DFT results

* tetragonal W₂HfGeO₈ (P4/mmm, tetragonal): r²SCAN (remark: doubtful: it includes the strain energy of another functional's geometry) ΔEf -2.12 eV/atom
* monoclinic PtMoS₃Se (Pm, monoclinic): GGA-PBEsol (remark: doubtful: it includes the strain energy of another functional's geometry) ΔEf -0.45 eV/atom
* hexagonal NbHfN₂ (P-6m2, hexagonal): GGA-PBE ΔEf -1.36 eV/atom
* monoclinic Cr₂Li₂TeO₆ (C2/m, monoclinic): PBE+U ΔEf -1.93 eV/atom
* rhombohedral magnesium metastannate (R32, rhombohedral): r²SCAN (remark: doubtful: it includes the strain energy of another functional's geometry) ΔEf -2.38 eV/atom
* orthorhombic SnHfO₄ (Cmmm, orthorhombic): MACE-MPA-0 (machine-learned potential) ΔEf -2.75 eV/atom
* tetragonal YScLa₂O₆ (P4/mmm, tetragonal): MACE-MPA-0 (machine-learned potential) ΔEf -3.29 eV/atom
* orthorhombic SbNbTe₄ (Imma, orthorhombic): LDA (remark: doubtful: it includes the strain energy of another functional's geometry) ΔEf -0.16 eV/atom
* rhombohedral NbTaAgLiO₆ (R3, rhombohedral): GGA-PBEsol ΔEf -2.34 eV/atom
* GaAlN2 (C2/m): SCAN (remark: doubtful: it includes the strain energy of another functional's geometry) ΔEf -0.97 eV/atom
* rhombohedral Ga₃InAs₄ (R3m, rhombohedral): LDA (remark: doubtful: it includes the strain energy of another functional's geometry) ΔEf -0.25 eV/atom
* rhombohedral V₂Bi₃Ho₃O₁₄ (R-3m, rhombohedral): PBE+U ΔEf -2.47 eV/atom
* trigonal In₄SeS₃ (P3m1, trigonal): PET-OMAD-S+D3(BJ) (machine-learned potential) ΔEf -0.54 eV/atom
* rhombohedral FeCo (R-3m, rhombohedral), initial structure: R-3m: GGA-PBE ΔEf 0.07 eV/atom
* orthorhombic Sn₂CaSrO₆ (Imm2, orthorhombic): r²SCAN ΔEf -2.50 eV/atom
* orthorhombic CrCs₂S₂ (Ibam, orthorhombic): LDA (remark: doubtful: it includes the strain energy of another functional's geometry) ΔEf -0.88 eV/atom
* tetragonal GeSiO₄ (I-4, tetragonal): PW91 ΔEf -2.17 eV/atom
* tetragonal GeSb₂S₄ (I-4m2, tetragonal): SevenNet-l3i5 (machine-learned potential) ΔEf -0.15 eV/atom
* YNi5 (P6/mmm): MACE-MPA-0 (machine-learned potential) ΔEf -0.32 eV/atom [experimental value: formation enthalpy = -204.6 kJ/mol (298 K, experimental value quoted from Pasturel et al.)]
* trigonal GeSi₅ (P31m, trigonal): LDA (remark: doubtful: it includes the strain energy of another functional's geometry) ΔEf 0.03 eV/atom
* HfZrO4 (I41/a): GGA-PBE (remark: doubtful: it includes the strain energy of another functional's geometry) ΔEf -3.46 eV/atom
* monoclinic W₃NbGe₂Si₆ (Cm, monoclinic): WC (remark: doubtful: it includes the strain energy of another functional's geometry) ΔEf -0.35 eV/atom
* tetragonal AlGa₂As₃ (I-4m2, tetragonal): GGA-PBEsol ΔEf -0.35 eV/atom
* monoclinic NbTi₄N₅ (C2/m, monoclinic): LAK (remark: doubtful: it includes the strain energy of another functional's geometry) ΔEf -1.68 eV/atom